Calculated properties

1. AlBe9Fe6Nb3Sc5 (R3m): PBEsol calculated density 5.30 g/cc, decomposition energy (negative if stable) 76 meV/atom, Fermi-level density of states 0.69 per eV per atom
2. Rb8Ag2WS8 (C2): r2SCAN theoretical band gap 1.19 eV
3. LaCo2 intermetallic (P4_332): a learned potential, on a structure that the potential relaxed and DFT didn't MLIP-relaxed volume (no DFT relaxation) 18.92 Å3/atom, ΔEf with both energy and relaxation from an ML potential instead of DFT 0.026 eV atom⁻¹, MLIP energy above competing phases (MLIP-relaxed structure, no DFT relaxation) 71 meV/atom
4. HfTi6Mn8Al intermetallic (Pm-3m): r2SCAN magnetization M 0.79 Bohr magnetons per atom
5. Ru2InSb5 (P21): r2SCAN+rVV10 volume 24.4 Å3/atom
6. NbWCo2 intermetallic (P-3): r2SCAN formation enthalpy -0.01 eV atom⁻¹
7. Nb4Tc2O15 (P-1): r2SCAN bulk modulus K 122 GPa
8. CsRb2TlAt4 (Pmm2): r2SCAN+rVV10 volume 47.5 Å3/atom
9. barium yttrium molybdenum oxide BaY2Mo4O16 (C2/c): r2SCAN+rVV10 calculated density 5.11 g/cc, cohesive energy (E_coh) 6.28 eV atom⁻¹
10. GaVO2 (R-3m), (01-15) surface: r2SCAN electron work function 3.77 eV
11. Co2GeS4 (Pmn2_1): r2SCAN bulk modulus K 41 GPa
12. strontium germanide SrGe2 (P-3m1): r2SCAN volume 25.4 Å3/atom [experiment: volume 25.11 Å³/atom (diffraction)]
13. Zn7K2Po4 (P-1), nonmagnetic calculation: r2SCAN calculated density 5.95 g/cc, cohesive energy (E_coh) 1.90 eV atom⁻¹
14. cubic perovskite SrCoO3 (Pm-3m): PBEsol+DMFT at 600 K magnetic-ion PDOS normalized to the total DOS at the poorer DMFT gap edge (0 when the gap is absent or determined by a wide band) 0.00 %
15. lutetium indium oxide LuIn3O6 (P2_1/c), nonmagnetic calculation: r2SCAN formation enthalpy -2.29 eV atom⁻¹
16. Lu2NiO4 (Pnma): r2SCAN+U (remark: the magnetic order is undecided) largest site-resolved magnetic moment 1.69 μ_B, magnetization 0.29 T, energetic preference for ferromagnetism over the lowest-lying alternative ordering 0.0 meV per magnetic atom
17. HfV2Co intermetallic (R-3m): r2SCAN calculated density 9.59 g/cc, decomposition energy (negative if stable) 97 meV/atom, cohesive energy (E_coh) 5.22 eV atom⁻¹, Fermi-level density of states 0.75 per eV per atom
18. V2MoS6 (C2/m): r2SCAN+rVV10 formation enthalpy -0.93 eV atom⁻¹
19. Al2Ca3Si3O12(100) slab (Ia-3d): r2SCAN (remark: may be polar) E_surf 1.83 J/m2
20. MgCo3Zn2 intermetallic (R3m): r2SCAN largest site-resolved magnetic moment 1.66 μ_B, magnetization 0.63 T, unsigned degree of spin polarisation at EF 43 %, energetic preference for ferromagnetism over the lowest-lying alternative ordering 6 meV per magnetic atom
21. Pb3Se4 (P21): r2SCAN+rVV10 theoretical minimum vertical gap between the valence and conduction bands 0.58 eV
22. bismuth magnesium telluride Bi2Mg9Te6 (C2), light: 520, lifetime: 1, gap: HSE06, bands: semilocal: HSE06, with r2SCAN's spin-orbit correction theoretical band gap Eg in the photovoltaic cell 1.68 eV
23. VO2H (Pc): r2SCAN+U formation enthalpy -2.00 eV atom⁻¹
24. Mn5PdPt4 intermetallic (C2/m), (30-1) facet: r2SCAN electron work function 4.41 eV
25. LuVBi2 (I4/mmm): r2SCAN+rVV10 magnetization M 0.00 Bohr magnetons per atom
26. barium yttrium magnesium carbide BaY2Mg2C3 (P-1): r2SCAN (remark: the magnetic order is undecided) largest site-resolved magnetic moment 0.05 μ_B, magnetization 0.01 T, unsigned degree of spin polarisation at EF 1 %
27. NiRhTe4 (P21/c): r2SCAN volume 22.7 Å3/atom
28. Rh2ZnSiS6 (P2_1/c): r2SCAN+rVV10 volume 17.9 Å3/atom
29. Fe3IrO6 (Ia-3): HSE06 largest site-resolved magnetic moment 3.98 μ_B, magnetization 0.00 T
30. gallium molybdenum oxide Ga2MoO6 (P4_2/mnm): r2SCAN magnetization M 0.00 Bohr magnetons per atom
31. Lu2Sc7N9 (R-3): HSE06 modulus of elasticity (HSE06) 391 GPa, elastic shear modulus 164.6 GPa, bulk modulus K at the HSE06 level 208 GPa
32. half-Heusler NiFeSb: r2SCAN bulk modulus K 127 GPa